DFT results

Calculations on zinc-blende CoN (-2% isotropic strain within the (110) plane) with v2-sregTM yield a calculated VBM–CBM gap of 0.0 eV.
Calculations on monoclinic Ag2HgSnS3Se (Pm) with LDA yield a calculated VBM–CBM gap of 0.0 eV.
With DD-r²SCANH, we obtain for monoclinic C2H3N (P21/c) (pressurized to 6 GPa) a calculated VBM–CBM gap of 9.3 eV.
Calculations on orthorhombic WCrNi (Imma) with LDA (VWN) yield a calculated VBM–CBM gap of 0.0 eV.
Calculations on BaHfAsPO8 (Cm) (+2.4% biaxial strain in the (100) plane, other dimensions held) with HSE06 yield a calculated VBM–CBM gap of 6.3 eV.
Calculations on orthorhombic MgHg2Hf3Ti3Ag3 (Cmm2) with HSE06 yield a calculated VBM–CBM gap of 0.0 eV.
Calculations on orthorhombic-I HfO2 (Pbca) (uniaxially strained by +1% along [100]) with HSE06 yield a calculated VBM–CBM gap of 5.9 eV. In the lab, unstrained HfO2 (phase not stated) shows a band gap of 5.8 eV (approximate value).
With HSE06, we obtain for K2SiS3 (C2/m) a calculated VBM–CBM gap of 3.9 eV.
Calculations on orthorhombic Al2AsSb (Aem2) (at the lattice parameters of Ga2AsSb) with BEEF-vdW yield a calculated VBM–CBM gap of 1.2 eV.
With r²SCAN+rVV10, we obtain for monoclinic MgCo2AsP (Cm) a calculated VBM–CBM gap of 0.0 eV.
Calculations on Nb4WSe10 (R3m) (-1.5% biaxial strain in the (0001) plane) with r²SCAN+rVV10 yield a calculated VBM–CBM gap of 0.0 eV.
Calculations on rhombohedral CsSrCaO6Cl (R3) with HSE06 yield a calculated VBM–CBM gap of 3.6 eV.
Calculations on ScCo2Ga4 (R-3m) (on the lattice of ScIr2Ga4) with optPBE-vdW yield a calculated VBM–CBM gap of 0.0 eV.
With GW (G₀W₀@r²SCAN), we obtain for cubic K3VTe4 (I-43m) a calculated VBM–CBM gap of 2.0 eV.
Calculations on Ni3Sn (P63/mmc) with HSE06 yield a calculated VBM–CBM gap of 0.0 eV. As measured, Ni3Sn (P63/mmc) has a band gap of 0 eV (a metal, no gap).
With HSE06+D3, we obtain for C9H8BrNO2 (P-1) (at 4 GPa) a calculated VBM–CBM gap of 2.4 eV.
With PBEsol+DMFT, we obtain for hexagonal V2MoCrN4 (P-6m2) a calculated VBM–CBM gap of 0.0 eV.
Calculations on ScGaAl2O6 (P-3m1) with PBE0 yield a calculated VBM–CBM gap of 5.9 eV.
Calculations on trigonal SiSe2 (P-3m1) (+2.25% isotropic strain within the (0001) plane) with rVV10 yield a calculated VBM–CBM gap of 0.2 eV. Experimentally, unstrained SiSe2 (phase not stated) has a band gap of 2.4 eV.
With r2SCAN, we obtain for Zr5Se6Te4 (P-3m1) (-0.5% biaxial strain in the (0001) plane) a calculated VBM–CBM gap of 0.0 eV.
With HSE06, we obtain for SrCuOF (P4/nmm) a calculated VBM–CBM gap of 1.7 eV.
With HSE06+D3, we obtain for orthorhombic N2O (Pnma) (pressurized to 8 GPa) a calculated VBM–CBM gap of 7.2 eV.
Calculations on tetragonal Ba3NaMg4 (P4/mmm) (at the lattice parameters of Ba3SrMg4) with HSE06 yield a calculated VBM–CBM gap of 0.0 eV.
Calculations on C10H12Br2CuN4O2 (P-1) with PBEsol+SOC yield a calculated VBM–CBM gap of 0.4 eV.